DFT results

[r2SCAN+rVV10] SrCrMn₂F₈(100) (Cmmm), 10.5 Å film (remark: not the ground state): conduction band minimum below the vacuum level = 3.06 eV
[r²SCAN] CsCu₃S₂ (P-3m1), Cl_{S} defect, 1 in 12: ΔE_sub = 1.45 eV
[HSEsol] lanthanum niobate (Cmc2₁): computed electronic band gap = 4.46 eV; vs expt.: LaNbO4 (monoclinic fergusonite, C2/c): band gap = 4.35 eV (powder, UV-vis diffuse reflectance)
[r²SCAN] WRuCuNi (Pmmm): isotropic aggregate VS = 2.696 km/s, Debye characteristic temperature from elastic data = 385.0 K
[GGA-PBEsol] orthorhombic SZO (Pnma): computed max. energy gap near EF = 3.748 eV, computed ε(lowest unoccupied) − ε(highest occupied) = 3.748 eV
[DD-r2SCANH] CdIn2O4 (I41/amd), V substituting for In, 1 in 8: computed ε(lowest unoccupied) − ε(highest occupied) = 2.025 eV, net spin magnetisation per cell = 2 μB, largest on-site spin moment = 1.684 μB
[rMS-RPBEl] YNiCuZn (R3m) (remark: doubtful: it includes the strain energy of another functional's geometry): E_f = -0.31 eV/atom
[HSEsol] Sr₂CrTaO₆ (I4/m), Rb_{Sr} defect, 1 in 8 (remark: not the ground state): computed max. energy gap near EF = 3.189 eV, computed ε(lowest unoccupied) − ε(highest occupied) = 0.000 eV, net spin magnetisation per cell = 11 μB, largest on-site spin moment = 2.399 μB
[DD-r2SCANH] magnesium oxide (Fm-3m), Ga_{Mg} defect, 12.5% Ga (remark: doubtful: the run may have ended in a false, metastable or unconverged electronic or spin state): computed max. energy gap near EF = 4.588 eV, computed ε(lowest unoccupied) − ε(highest occupied) = 0.000 eV, net spin magnetisation per cell = 0.111 μB, largest on-site spin moment = 0.050 μB; vs expt.: undoped MgO (Fm-3m): band gap = 7.8 eV (direct)
[r²SCAN] β1-potassium hexafluorouranate(IV), (10-10) surface plane, 22.7 Å film: magnetic moment per atom = 0.22 μ_B/atom
[GGA-PBEsol] Mg2In9Ga (P4/mmm): electronic DOS in a window of about ±0.4 eV centered on the Fermi energy = 0.460 states/eV per atom
[PET-OMAD-S (machine-learned potential)] Cd₄SeTe₃ (Cm): average volume per atom = 32.7 A^3/atom
[GGA-PBEsol] Co₄AgSe₈ (F-43m): incompressibility = 67 GPa
[DSH] Ca3InN3 (P63/m), neutral H interstitial, 28-atom cell (remark: doubtful: the k-mesh, or the interpolation on it, may be too coarse): net spin magnetisation per cell = 0.500 μB
[HSE06+D3(BJ)] In₈Te₂Se₃S₃ (Pm), Se_{S}× defect (site 2 of 3), 32-atom cell: computed max. energy gap near EF = 1.277 eV, computed ε(lowest unoccupied) − ε(highest occupied) = 1.277 eV
[HSE] Hf₂Zr₁₀AlGaSb₄ (Imm2): electronic DOS in a window of about ±0.4 eV centered on the Fermi energy = 0.305 states/eV per atom, enthalpy of mixing ΔH_mix from the Amm2 end members HfZr₅GaSb₂ and HfZr₅AlSb₂ = 0.153 meV atom⁻¹